Computed values

Q: What does vdW-DF-cx give for WMoTe4 in No. 164?
A: The computed smallest direct gap is 0.923 eV.

Task: estimate the GW (G0W0@PBE) result for 2H-aluminium phosphide.
Answer: computed smallest direct gap 3.374 eV
Measurements on AlP (zincblende, F-43m) find a smallest direct gap of 3.62 eV (298 K).

Q: What does PBE0 give for CaF2 in Fm-3m (on the lattice of CdF2)?
A: The computed smallest direct gap is 10.28 eV.
In experiments on unstrained CaF2 (fluorite, Fm-3m), the smallest direct gap is 11.7 eV (single crystal, Γ15-Γ1 interband transition, above exciton peak, reflection spectra).

Q: What does HSE06@PBE give for PbFCl-type BaFCl (at 3 GPa)?
A: The computed smallest direct gap is 6.782 eV.

Q: What does GW (G0W0@PBE) give for rutile HfO2 in P42/mnm (at 6 GPa)?
A: The computed smallest direct gap is 5.554 eV.
As measured, HfO2 (monoclinic, P21/c) at ambient pressure has a smallest direct gap of 5.61 eV (powder, 300 K, diffuse reflectance).

Q: What does PBE give for InGaO3 in No. 8 (+2% uniaxial strain along [010], other dimensions held)?
A: The computed smallest direct gap is 1.028 eV.
When unstrained InGaO3 (β-Ga2O3 type, C2/m) is measured, the band gap is 3.3 eV (approximate).

Q: What does B3LYP give for TiWO5 in No. 107?
A: The computed smallest direct gap is 2.219 eV.

Q: What does GW (G0W0@PBE) give for MgZn2O3 in I-4m2?
A: The computed smallest direct gap is 2.968 eV.
In experiments on MgZn2O3 (alloy, P63mc), the band gap is 3.99 eV (film, optical transmission).

Task: estimate the PBE0@PBE result for Sr2OSe in R-3m (on the lattice of Sr2OTe).
Answer: computed smallest direct gap 3.317 eV

Q: What does GLLB-SC give for ZnSiO3 (zinc metasilicate) in No. 12 (-2.25% uniaxial strain along [010], other dimensions held)?
A: The computed smallest direct gap is 5.225 eV.

Q: What does WC give for SiSn in No. 216?
A: The computed smallest direct gap is 0.613 eV.

Task: estimate the HSE06@PBE result for SnGeSi8C10 in Pm (+1.8% shear strain between [001] and [010]).
Answer: computed smallest direct gap 2.014 eV

Q: What does HSE03 give for 2H-GaAgO2?
A: The computed smallest direct gap is 2.947 eV.
Experiment gives GaAgO2 (Pna21) a band gap of 2.19 eV (powder).

Task: estimate the PBE result for InS (indium monosulfide) in No. 187 (-1.5% biaxial strain in the (0001) plane).
Answer: computed smallest direct gap 1.022 eV
Measurements on unstrained InS (β, orthorhombic) find a smallest direct gap of 2.58 eV.

Q: What does HSE06@PBE give for Na2NbBiO6 in No. 146?
A: The computed smallest direct gap is 2.936 eV.

Q: What does HSE06 give for Ga2Al3BN6 in No. 156?
A: The computed smallest direct gap is 4.022 eV.

Task: estimate the GW (G0W0@PBE) result for In2AlN3 in No. 71.
Answer: computed smallest direct gap 1.886 eV

Q: What does HSE06 give for SnGeSiO6 in P2?
A: The computed smallest direct gap is 4.759 eV.

Q: What does HSE06 give for CsMnI3 (cesium manganese iodide) in No. 194 (+1% biaxial strain in the (0001) plane)?
A: The computed smallest direct gap is 3.967 eV and the largest spin moment on one atom is 4.518 μB.
In the lab, unstrained CsMnI3 (P63/mmc) shows an ordered moment of 3.7 μB (for Mn, at a low temperature, by neutron scattering).

Task: estimate the r2SCAN result for a 2D form of ZrPtS2Se2 (+3.2% biaxial strain in its plane).
Answer: computed smallest direct gap 1.270 eV

Task: estimate the PBE result for Ga4SnO8 in No. 12 (+3% biaxial strain in the (100) plane).
Answer: computed smallest direct gap 1.556 eV

Task: estimate the PBE result for MgZnO2 in Pmn21.
Answer: computed smallest direct gap 1.740 eV
Experimentally, MgZnO2 (alloy, P63mc) has a band gap of 4.5 eV (film).

Q: What does LDA give for GaBAs2 in No. 160 (at 6 GPa)?
A: The computed smallest direct gap is 0.759 eV.

Q: What does r²SCAN0 give for CuTaS3 in No. 62 (+2% biaxial strain in the (001) plane)?
A: The computed smallest direct gap is 2.172 eV.
As measured, CuTaS3 (Pnma) has an optical gap of 1.0 eV (roughly, at an unstated temperature, by diffuse reflectance, on a powder).